First-principles data

compound  space group  case  functional  remark  result  lab value
magnesium zinc oxide (Mg5ZnO6)  Cmmm, no. 65  (001)-plane biaxial strain: +1%  GGA-PBE  -  computed band gap 2.75 eV  -
tin copper telluride (Sn2Cu5Te7)  C2, no. 5  -  GGA-PBEsol  -  shortest distance from Cu to its first shell of neighbours 2.528 Å; longest distance from Cu to its first shell of neighbours 2.541 Å  -
indium gallium oxide (In3GaO6)  R3, no. 146  (0001)-plane biaxial strain: -0.8%  GGA-PBEsol  doubtful  hole mass (harmonic mean over directions) 1.573 m_e  -
ice VIII (H2O)  -  (001)-plane biaxial strain: -1%  PBE+D3(BJ)  without LO-TO splitting  highest zone-center phonon 3442 cm⁻¹  unstrained H2O (I41/amd): highest zone-centre phonon 3477 cm⁻¹ (powder, 100 K, Raman scattering)
cadmium zinc oxide (CdZnO2)  R3m, no. 160  applied [11-20]–[0001] shear of +2.25%  GGA-PBE  doubtful: it includes the strain energy of another functional's geometry  energy relative to the unstrained cell 0.360 meV/atom  -
Ni3Ag intermetallic  Fm-3m, no. 225  -  GGA-PBE  -  lowest optical phonon at the zone centre (negative if imaginary) 156.6 cm⁻¹  -
Pd6GeSi2  P-6, no. 174  uniaxial strain ∥ [0001]: +2%  r²SCAN  -  lattice constant a 6.505 Å; lattice constant c 3.570 Å; density 9.740 g/cm³; mean distance to the nearest neighbour 2.481 Å; shortest distance from Pd to its first shell of neighbours 2.426 Å; longest distance from Pd to its first shell of neighbours 2.944 Å  -
Hg3PAs  P-6m2, no. 187  -  GGA-PBE  -  density of states within about 0.2 eV of the Fermi level 0.274 states/eV per atom  -